Simulation summary

crystal	space group	system	theory	remark	result	observed
Ru5Rh7	P2/m	Ni substituting for Rh (next to 5 Rh and 7 Ru), 1 in 14	DFT-PBEsol	-	substitution energy E_sub 0.3 eV	-
Hf5Ru4Zn	#123	-	r²SCAN+SOC	-	density of states within about 0.2 eV of the Fermi energy 0.175 states/eV per atom	-
(001)-oriented RbSnCl3 surface	#11	7.8 Å film	DFT-r2SCAN	-	ionization energy 6.0 eV	-
Mg2Hf2Pt3	#166	-	MACE-MPA-0 (machine-learned potential)	without LO-TO splitting	maximum zone-center phonon frequency (no LO-TO splitting) 290 cm^-1	-
(11-20)-oriented InBiSe2 surface	#160	6.3 Å film	optB86b-vdW	-	ionization energy 4.7 eV	-
ε-Au3In	-	-	DFT-PBEsol	-	crystal density 16.36 g/cm^3; mean distance to the closest neighbouring atom 2.895 angstrom; average nearest-neighbor distance around In (CN = 12) 2.937 angstrom	-
TiRh3	#221	substitutional Cu impurity at the Rh site (Cu_Rh), 1 in 24	DFT-r2SCAN	-	cell parameter a 3.816 angstrom; avg. dopant–NN distance (12 neighbors) 2.695 angstrom; atomic volume change ΔΩ/Ω_0 -0.384 %	-
AuIn2	#225	substitutional Mo impurity at the Au site (Mo_Au), 1 in 8	DFT-PBEsol	-	density of states within about 0.4 eV of the Fermi energy 0.402 states/eV per atom	-
Ti3Si2	#127	neutral interstitial N atom (N_i), 30-atom cell, Ti-rich	MS1	doubtful: it includes the strain energy of another functional's geometry	defect formation energy -2.2 eV	-
USbTe	#129	-	DFT-PBEsol	-	cell parameter a 4.248 angstrom; cell length c 8.826 angstrom	a = 4.321, c = 9.063 Å (tetragonal P4/nmm, quoted experimental lattice constant)
TiMnRh2	P4/mmm	-	DFT-HSE06	-	net magnetic moment μ 1.3 μ_B/atom	-
Zr5BN4	I4/m	Hf substituting for Zr (next to 1 B and 5 N), 1 in 15	DFT-HSE06	-	substitution energy E_sub 0.1 eV	-
ScIn3AlN5	Imm2	-	DFT-PBEsol	-	hole eff. mass (directional harmonic avg.) 0.691 mₑ; Hill shear modulus 54.92 GPa; Young's modulus (Voigt–Reuss–Hill average) 147.0 GPa; ν_VRH 0.338; longitudinal sound velocity v_l (polycrystalline) 6.253 km s⁻¹	-
(010)-oriented PtNi2Ag3O6 surface	#12	13.5 Å film	r²SCAN+rVV10	-	density of states within about 0.2 eV of the Fermi energy 0.363 states/eV per atom; electron spin polarization in an energy window around E_F 69.98 %; largest on-site spin moment 1.466 μB	-
(010)-oriented In3Al2N3P2 surface	#8	3.6 Å film	DFT-HSE06	-	calculated E_g 2.8 eV	-
Mg2Hg2STe3	Pm	-	DFT (LDA)	doubtful: the gap is so narrow that the bands may be inverted	hole eff. mass (directional harmonic avg.) 0.146 mₑ	-
Ti3Pd	#223	substitutional Pt impurity at the Pd site (Pt_Pd), 1 in 8	r²SCAN+SOC	-	substitution energy E_sub -1.4 eV	-
TiCoAl	#63	neutral antisite Ti on the Al sublattice (Ti_Al), 36-atom cell	DFT-r2SCAN	-	mean outward displacement of first-shell atoms from the defect site -0.012 angstrom; maximum host-atom displacement Δr_max 0.135 angstrom	-
Pd2Cu3Ag2	#8	-	DFT-PBEsol	-	cell volume per atom 14 Å^3/atom	-
Mn5Si3-type Zr5Si3	#193	substitutional Bi impurity at the Zr site (Bi_Zr) (8-fold site), 1 in 20	AM05	doubtful: it includes the strain energy of another functional's geometry	substitution energy E_sub 3.1 eV	-
SrNbNO2	#99	substitutional As impurity at the N site (As_N), 1 in 8	rev-vdW-DF2	-	calculated largest energy gap near the Fermi level 0.853 eV; calculated electronic gap between occupied and empty levels 0.853 eV	undoped SrNbNO2 (perovskite, I4/mcm): band gap = 1.8 eV (powder, UV-vis diffuse reflectance spectroscopy)
Cs2TlMnCl6	#225	-	DFT-HSE06	-	density of states within about 0.2 eV of the Fermi energy 0.139 states/eV per atom; electron spin polarization in an energy window around E_F 99.97 %; largest on-site spin moment 4.253 μB	-
Ti6GaSi	#187	-	GAM	-	density of states within about 0.4 eV of the Fermi energy 0.980 states/eV per atom	-
RhCo4Ga5	P4/mmm	-	DFT (LDA)	-	calculated E_g 0.0 eV	-